Calculated properties

low quartz (silicon dioxide), (0001) facet, 9.1 Å film | PBEsol | electron affinity (EA) 4.75 eV [measured: SiO2 (amorphous): electron affinity = 0.9 eV (298 K)]
carbon, P on a lattice site in a sheet, 12.5% P | revTPSS | total magnetization of the cell 1 μ_B | max. atomic spin moment ms 0.180 μ_B
Ni2CoMn(110) surface (Pmmm, No. 47), 4.1 Å film | PBE | work function φ 4.68 eV
Zn2HfO4 (Fd-3m), neutral Zn vacancy, 28-atom cell, from the pure elements | PBE | defect formation energy 5.29 eV
trigonal Te (P3221), neutral Te vacancy, 27-atom cell | PBEsol | maximum host-atom displacement 0.652 Å
WMoS2Se2 (Cm), sheet, 1 layer | LDA | computed VBM–CBM gap 1.69 eV [measured: WMoS2Se2 (alloy, P63/mmc): optical gap = 1.74 eV (nanostructure, UV-Vis absorbance)]
scandium tantalate(010) surface (P-1, No. 2), 10.2 Å film | HSE06 | computed VBM–CBM gap 3.40 eV
HfZrCN (P3m1) | PBE | lattice parameter a 3.216 Å | cell parameter along the c axis 5.538 Å | density 9.903 g/cm³ | mean nearest-neighbour distance 2.303 Å | shortest interatomic distance 2.297 Å